diamond-cubic Ge (Fd-3m) was studied in DFT-LDA, where its volume per atom equals 21.9 Å^3/atom. When it is measured, the volume is 22.63 Å³/atom (298 K, diffraction).
Within PET-MAD-S 1.6+D3(BJ) (machine-learned potential), an ultrathin sheet of hafnium tin sulfide HfSnS4 (P2/m) (1 ML) is found to have a cleavage energy of 0.31 J m⁻².